DFT results

compound & symmetry & case & lab value & functional & remark & atomic volume [Å^3/atom] \\
\hline
Si2CGe & P-4m2 & - & - & GGA-PBEsol & - & 15.1 \\
monoclinic sodium ferrite & C2/m & - & NaFeO2 (Pna21): volume = 13.60 Å³/atom (diffraction) & SevenNet-0 (machine-learned potential) & doubtful & 11.0 \\
tetragonal Bi6YNa & P4/mmm & at 6 GPa & - & GGA-PBEsol & - & 26.5 \\
BaSrZr2O6 & Amm2 & -1.5% uniaxial strain along [010] & - & GGA-PBEsol & - & 14.3 \\